Calculated properties

DFT-LDA run on tetragonal V₇Cr in I4/mmm, (001) plane strained biaxially by -1.5% finished: electronic DOS in a window of about ±0.2 eV centered on the Fermi energy = 1.603 states/eV per atom
PET-OMAD-S (machine-learned potential) run on BaAgZn2Ga in Imm2 (remark: without LO-TO splitting) finished: ω_max(Γ) = 175 cm⁻¹
TPSS run on cubic InGe in Fd-3m (remark: doubtful) finished: ⟨vF⟩ = 10.48 10⁵ m/s
HSE run on orthorhombic Ti₂WAl₃ in Cmmm finished: electronic DOS in a window of about ±0.2 eV centered on the Fermi energy = 0.586 states/eV per atom
DFT-LDA run on RbNaBr2 in R-3m finished: minimum optical phonon frequency ω_min at the Γ point (imaginary modes negative) = 77.99 cm⁻¹, average ε∞ = 2.926, direction-averaged n(0) = 1.711, linear birefringence (e-ray index minus o-ray index) = 0.017
Stillinger-Weber (force field) run on trigonal CdHg₂Zn₃Te₆ in P3m1 finished: minimum optical phonon frequency ω_min at the Γ point (imaginary modes negative) = 22.36 cm⁻¹
HSE run on monoclinic Ga₂B₂AsPSb₂ in C2 finished: avg. distance from P to its 2 NNs = 2.010 Å, avg. distance from As to its 2 NNs = 2.148 Å
WC run on cubic RhSn₂ in Fm-3m finished: electronic DOS in a window of about ±0.2 eV centered on the Fermi energy = 0.393 states/eV per atom, ⟨vF⟩ = 8.304 10⁵ m/s
PET-OMat-S (machine-learned potential) run on MnCuAl2 in P4/mmm (remark: doubtful: it relaxed to a cell whose proportions differ from the given one's by over 8%) finished: V/N = 12.9 Å³/atom
GGA-PBEsol run on Au4AgSn3 in Pmm2, -2% uniaxial strain along [001] finished: calculated band gap = 0.00 eV
LAK run on MgGaAlSe2STe in P1 finished: energy of mixing ΔE_mix (reference states: MgGaAlSe₃Te and MgGaAlS₃Te, both in space group P1) = 2.658 meV per atom
GFN1-xTB (tight binding) run on palladium (Pd), uniaxial strain ε = -0.8% along [111] finished: V/N = 15.8 Å³/atom; vs experiment: unstrained Pd (Fm-3m): volume 14.71 Å³/atom (diffraction)